compound	space group	system	experiment	theory	remark	result
Nb	Im-3m	-	volume = 17.98 Å³/atom (diffraction)	DFT-PBE	-	cell volume per atom 18.1 A^3/atom
Ba2PCl	R-3m	+4.5% uniaxial strain along [1-100], other dimensions held	-	DFT (LDA)	doubtful	static k value 19.5